Within PBEsol, Au3Ag4 (space group I4/mmm) is found to have a volume of 16.9 Å³ per atom. cadmium sulfide (CdS) (space group P63mc) was studied in PBEsol, where its volume equals 24.8 Å³ per atom. In the lab, CdS (F-43m) shows a volume of 24.81 Å³/atom (diffraction).